Computed values

crystal  symmetry  functional  volume [Å³ per atom]  observed
sodium silver zirconium selenide NaAg3ZrSe4  No. 215  GAM  30.8  -
CsK3Ta3BiO12  No. 166  r2SCAN meta-GGA  13.4  -
yttrium hafnium arsenide Y2HfAs3  No. 12  BEEF-vdW  22.9  -
Ru2PtNiAl4 intermetallic  No. 123  DFT (PBEsol)  13.1  -
gold  No. 229  DFT (PBEsol)  17.3  Au (Fm-3m): volume = 16.88 Å³/atom (293 K, diffraction)
Zn2Ge2Sb3As  No. 5  MACE-MPA-0 (machine-learned potential)  27.8  -
Ba2GaAsP  No. 59  DFT (PBEsol)  29.5  -
CuCd2GaTe3S  Cm  HSE06 hybrid DFT  28.8  -
Sn5GeSe6  No. 12  r2SCAN meta-GGA  26.5  -
B8C4SeS3  No. 5  MACE-MPA-0 (machine-learned potential)  9.5  -
La3YBi2Sb2  Cmmm  r2SCAN meta-GGA  34.7  -
Ba3MnSb2O6  No. 164  CHGNet 0.3.0 (machine-learned potential)  19.2  -
MgSnBi2  I-42d  r2SCAN meta-GGA  37.7  -
La4CoBi2 intermetallic  No. 65  HSE06 hybrid DFT  30.7  -
Ta4Se3S5  No. 8  HSE06+D3(BJ)  19.1  -
titanium tungsten niobium oxide TiW2NbO8  No. 35  DFT (PBEsol)  11.0  -
HfZrSe2Te2  No. 8  rev-vdW-DF2  27.7  -
Pt2Al intermetallic  No. 62  DFT (PBEsol)  14.4  -
CaCuAl intermetallic  No. 62  r2SCAN meta-GGA  19.7  -
LuHOSe  No. 11  r2SCAN meta-GGA  15.9  -
hafnium tantalum silicide HfTa2Si2  No. 127  HSE06 hybrid DFT  16.2  -
Ba2Cd2SeS3O16  No. 1  DFT (PBEsol)  13.7  -
Al5N3As2  No. 5  DFT (PBEsol)  14.3  -
HfAg intermetallic  No. 129  r2SCAN+SOC  19.3  -
WSiGe  No. 153  optB88-vdW  14.7  -
BaAuIn3 intermetallic  No. 107  DFT (PBEsol)  27.0  -
Ba2Ag2S2Se  No. 12  HSE06 hybrid DFT  29.0  -
FeCo5  Cmmm  MEAM (force field)  11.2  -
calcium fluorotitanate  No. 225  DFT (PBEsol)  17.4  CaTiF6 (R-3m): volume = 16.99 Å³/atom (diffraction)
Rh8Sn intermetallic  No. 139  r2SCAN+D3(BJ)  14.2  -
SnGePb3Si3  No. 8  SCAN  29.4  -
D024 TiPt3  No. 194  r2SCAN meta-GGA  15.1  TiPt3 (P-3m1): volume = 14.61 Å³/atom (diffraction)